B3LYP run on monoclinic TiLiP2O7 (space group No. 4), point defect Ge_P (site 2 of 2), site fraction 1/8 finished: theoretical largest gap near EF = 2.671 eV, theoretical E_LUMO − E_HOMO = 0.636 eV, M_tot per cell = 3 μ_B, largest single-site spin moment (m_max) = 0.764 μ_B
r2SCAN0 run on B-type Sc2O3, point defect P_O (site 3 of 5), site fraction 1/27 (remark: doubtful) finished: theoretical largest gap near EF = 2.467 eV [experimental value: undoped Sc2O3 (Ia-3): band gap = 6.0 eV (approximate)]
HSE06 run on Cd2Hg2S3Te (space group Pm), neutral Te-on-S antisite (site 2 of 3), 32-atom cell finished: theoretical largest gap near EF = 0.552 eV, theoretical E_LUMO − E_HOMO = 0.552 eV
PBEsol run on monoclinic NbKO3 (space group No. 6), point defect Al_Nb, site fraction 1/8 (remark: doubtful: the moment doesn't fit the electron count, so bands are partly filled on this k-mesh) finished: theoretical largest gap near EF = 1.690 eV, theoretical E_LUMO − E_HOMO = 0.000 eV
M05-2X run on monoclinic Hf3Sr2S8 (space group No. 12) finished: theoretical largest gap near EF = 4.998 eV, theoretical E_LUMO − E_HOMO = 4.998 eV
r2SCAN run on Sc2InGaN4 (space group Pmmm), P substituting for N (next to 2 In and 4 Sc), 1 in 16 finished: theoretical largest gap near EF = 0.288 eV, theoretical E_LUMO − E_HOMO = 0.288 eV
HSE06 run on orthorhombic Al6PAs5 (space group No. 21), neutral point defect P_Al (next to 3 As and 1 P), supercell size: 48 atoms finished: theoretical largest gap near EF = 1.165 eV, theoretical E_LUMO − E_HOMO = 0.669 eV
HSE06 run on hexagonal Al3PAs2 (space group No. 186), point defect Si_As (site 1 of 2), site fraction 1/16 finished: theoretical largest gap near EF = 1.825 eV, theoretical E_LUMO − E_HOMO = 0.000 eV
r2SCAN run on orthorhombic HfSc2BaO6 (space group No. 26), point defect F_O (site 3 of 4), x_F = 4.17% finished: theoretical largest gap near EF = 4.130 eV, theoretical E_LUMO − E_HOMO = 0.000 eV
PBEsol run on Ba3V2O8 (space group R-3m), As substituting for O (5-fold site), 1 in 16 finished: theoretical largest gap near EF = 1.314 eV, theoretical E_LUMO − E_HOMO = 0.064 eV [experimental value: undoped Ba3V2O8 (R-3m): band gap = 3.57 eV (powder, UV-vis diffuse reflectance)]
r2SCAN-L run on monoclinic InSr2SbO6 (space group No. 12), point defect P_O (3-fold site), site fraction 1/18 finished: theoretical largest gap near EF = 0.705 eV, theoretical E_LUMO − E_HOMO = 0.705 eV [experimental value: undoped InSr2SbO6 (P21/c): band gap = 4.2 eV (powder, diffuse reflectance)]
HSE06 run on CsLaTe2 (space group R-3m), neutral Cs vacancy, 28-atom cell (remark: doubtful: the run may have ended in a false, metastable or unconverged electronic or spin state) finished: theoretical largest gap near EF = 2.399 eV